{"formula": "RhFeLaGe2", "sg": "I-4m2", "xc": "r²SCAN", "atomic volume [Å^3/atom]": 18.6}
{"formula": "Ti2ZnIn", "sg": "P4/mmm", "xc": "GGA-PBEsol", "shear modulus μ [GPa]": 54, "Young's modulus E [GPa]": 141}
{"formula": "Ga2Sr3P4", "sg": "C2/c", "xc": "r²SCAN", "r2SCAN phonon thermal conductivity in the a direction at room temperature from Boltzmann transport theory [W/m·K]": 2.38, "lattice contribution to the thermal conductivity along b at room temperature (Boltzmann transport, r2SCAN meta-GGA) [W/m·K]": 2.47, "phonon thermal conductivity along the c axis at room temperature from r2SCAN Boltzmann transport calculations [W/m·K]": 2.18, "Λ50 at room temperature (phonon BTE, r2SCAN) [nm]": 47.2, "r2SCAN-BTE orientationally averaged lattice thermal conductivity at room temperature in the isotopically pure limit [W/m·K]": 2.35, "r2SCAN BTE 4ph share of heat-carrying phonon scattering at room temperature [%]": 9.7}
{"formula": "V2Nb4Si5", "sg": "Ibam", "xc": "r2SCAN with the coupling to phonons", "r2SCAN electronic specific heat coefficient γ, including any spin-orbit correction [mJ/(mol K²)]": 24.35}
{"formula": "Mg3CrN4", "sg": "Pmn21", "xc": "r²SCAN", "r2SCAN phonon thermal conductivity in the a direction at room temperature from Boltzmann transport theory [W/m·K]": 29.45, "lattice contribution to the thermal conductivity along b at room temperature (Boltzmann transport, r2SCAN meta-GGA) [W/m·K]": 23.26, "phonon thermal conductivity along the c axis at room temperature from r2SCAN Boltzmann transport calculations [W/m·K]": 29.16, "Λ50 at room temperature (phonon BTE, r2SCAN) [nm]": 98.1, "r2SCAN-BTE orientationally averaged lattice thermal conductivity at room temperature in the isotopically pure limit [W/m·K]": 28.09, "r2SCAN BTE 4ph share of heat-carrying phonon scattering at room temperature [%]": 2.8}
{"formula": "InAsTe3(001) surface", "sg": "P2_1/m", "xc": "r2SCAN+rVV10", "work function Φ [eV]": 5.27}
{"formula": "BeK2Se2", "sg": "Ibam", "xc": "r²SCAN", "CB to CB+1 separation ΔE at the CBM k-point [eV]": 1.00, "minimum splitting between the top two valence bands near the VBM [eV]": 0.22, "hole effective mass in the lightest direction [m_e]": 0.89, "largest principal effective mass of holes [m_e]": 13.54, "energy separation between the VBM and the opposite-spin valence band edge [eV]": 0.00, "energy separation to the next band at the valence band maximum [eV]": 0.39}
{"formula": "InSCl", "sg": "Pmmn", "xc": "r2SCAN+rVV10", "shear modulus μ [GPa]": 21, "Young's modulus E [GPa]": 52}
{"formula": "Pd7Mo", "sg": "Fm-3m", "xc": "r²SCAN", "mass density [g/cc]": 11.69, "formation energy with respect to competing phases [meV per atom]": 103, "cohesive energy Ec [eV/atom]": 4.28, "DOS at the Fermi level [per eV per atom]": 1.14}
{"formula": "samarium aluminate perovskite", "xc": "r2SCAN, of the electrons alone, at long wavelengths", "birefringence Δn": 0.040, "refractive index (RI)": 2.022}
{"formula": "Cu2RhZr(101) surface", "sg": "Pmmn", "xc": "r2SCAN+rVV10", "work function Φ [eV]": 3.52}
{"formula": "MoO3 (molybdenum trioxide)", "sg": "Pbcn", "case": "(001) facet", "xc": "GGA-PBEsol", "surface energy σ [J/m2]": 0.29}
{"formula": "AgSc3O", "sg": "I4/mcm", "xc": "r²SCAN", "Λ50 at room temperature (phonon BTE, r2SCAN) [nm]": 12.4, "r2SCAN BTE 4ph share of heat-carrying phonon scattering at room temperature [%]": 4.0}
{"formula": "Zn4Rh3", "sg": "I4/mmm", "xc": "r²SCAN", "shear modulus μ [GPa]": 72, "Young's modulus E [GPa]": 189}
{"formula": "double perovskite BiNdSr2O6", "xc": "r²SCAN", "atomic volume [Å^3/atom]": 15.6, "expt.": "volume = 15.40 Å³/atom (diffraction)"}
{"formula": "Al2Zn2O5", "sg": "R3m", "case": "temperature: 300", "xc": "HSE06", "largest principal value of the lattice thermal conductivity tensor at room temperature (HSE06, phonon BTE) [W/m·K]": 17.51, "κL,avg (300 K, isotopically pure, BTE, HSE06) [W/m·K]": 15.99, "4-phonon scattering normalised by total scattering for heat-transporting modes at room temperature (phonon Boltzmann equation, HSE06 hybrid DFT) [%]": 6.2, "Λ50 at room temperature (phonon BTE, HSE06) [nm]": 28.9, "lattice thermal conductivity along the a axis at room temperature from the Boltzmann transport equation with HSE06 [W/m·K]": 17.51, "lattice thermal conductivity along the b axis at room temperature from the Boltzmann transport equation with HSE06 [W/m·K]": 17.51}
{"formula": "Ni2Hf3Si3(131) surface", "sg": "Cmcm", "case": "spin polarization neglected", "xc": "r²SCAN", "work function Φ [eV]": 4.36}
{"formula": "anatase (titanium dioxide)", "xc": "r²SCAN", "r2SCAN phonon thermal conductivity in the a direction at room temperature from Boltzmann transport theory [W/m·K]": 11.93, "lattice contribution to the thermal conductivity along b at room temperature (Boltzmann transport, r2SCAN meta-GGA) [W/m·K]": 11.93, "phonon thermal conductivity along the c axis at room temperature from r2SCAN Boltzmann transport calculations [W/m·K]": 5.79, "Λ50 at room temperature (phonon BTE, r2SCAN) [nm]": 22.9, "r2SCAN-BTE orientationally averaged lattice thermal conductivity at room temperature in the isotopically pure limit [W/m·K]": 9.91, "r2SCAN BTE 4ph share of heat-carrying phonon scattering at room temperature [%]": 12.5, "expt.": "TiO2 (I41/amd): thermal conductivity = 13.9 W/(m K) (film, 345 nm, in the basal plane, 295 K, beam-offset time-domain thermoreflectance), thermal conductivity = 4.3 W/(m K) (film, 345 nm, along c, 295 K, time-domain thermoreflectance)"}
{"formula": "AgMg3", "sg": "P6_3/mmc", "xc": "r2SCAN, from the Fermi surface", "directionally averaged Drude plasma energy [eV]": 7.01}
{"formula": "zircon-type scandium arsenate", "sg": "I4_1/amd", "xc": "G₀W₀@r2SCAN", "electron energy at the onset of rapid impact ionization from G0W0 [eV]": 9.87, "calculated G0W0 band gap used for the impact ionization rates [eV]": 6.98, "onset of fast hole impact ionization (II) in one-shot GW [eV]": 17.8, "G_0W_0 lifetime τe at E − E_CBM = 15 eV [fs]": 1.07}
{"formula": "MoV3O6", "sg": "R32", "xc": "r²SCAN", "remark": "the magnetic order is undecided", "net magnetization [Bohr magnetons per atom]": 0.40}
{"formula": "Cd2HgTe3(010) surface", "sg": "Cc", "xc": "r²SCAN", "IP [eV]": 5.41}
{"formula": "Sc2MgTe4", "sg": "Fd-3m", "xc": "Boltzmann equation in r2SCAN+rVV10", "ratio of coherence conductivity κc to total lattice thermal conductivity κL at room temperature (BTE with the r2SCAN functional) [%]": 4.32, "κL,max/κL,min at room temperature (r2SCAN, BTE)": 1.00, "smallest principal value of the lattice thermal conductivity tensor at room temperature from the Boltzmann transport equation with r²SCAN [W/m·K]": 3.84, "average frequency-normalised phonon linewidth at room temperature (Boltzmann transport, r2SCAN) [%]": 1.39, "lattice thermal conductivity (κxx + κyy + κzz)/3 at room temperature (r2SCAN, BTE) [W/m·K]": 3.84}
{"formula": "Cu3Au-type Ni3Mn(100) surface", "xc": "r²SCAN", "surface energy σ [J/m2]": 2.48}
{"formula": "Hf4CN(01-13) surface", "sg": "P-3m1", "xc": "r²SCAN", "work function Φ [eV]": 3.41}
{"formula": "As16S17", "sg": "P1", "case": "wavelength: 355, thickness: 2000, diameter: 50, bias: 3, gap: HSE06, bands: semilocal", "xc": "HSE06, with r2SCAN's spin-orbit correction", "calculated absorber energy bandgap (Eg) in the photodiode [eV]": 2.32}
{"formula": "SnF3", "sg": "Fm-3m", "xc": "HSE06", "atomic volume [Å^3/atom]": 20.8}
{"formula": "skutterudite Ir2Sn3S3(0001) surface", "xc": "r²SCAN", "IP [eV]": 5.67}
{"formula": "In6IrBa", "sg": "Immm", "xc": "r2SCAN, with independent particles", "k (film, λ = 193 nm)": 1.86, "n_film(193 nm)": 0.73}
{"formula": "Cd2SiS4", "sg": "I-4", "case": "(112) surface", "xc": "r2SCAN+rVV10", "surface energy σ [J/m2]": 0.67}
{"formula": "Al2CaSi6O16", "sg": "P1", "xc": "r2SCAN, at 300 K with vibrations", "equilibrium volume at room temperature (r2SCAN + phonons) [Å^3/atom]": 13.34}
{"formula": "Ba3Mg3TeO14P2", "sg": "P321", "xc": "HSE06", "ΔHf [eV/atom]": -2.65}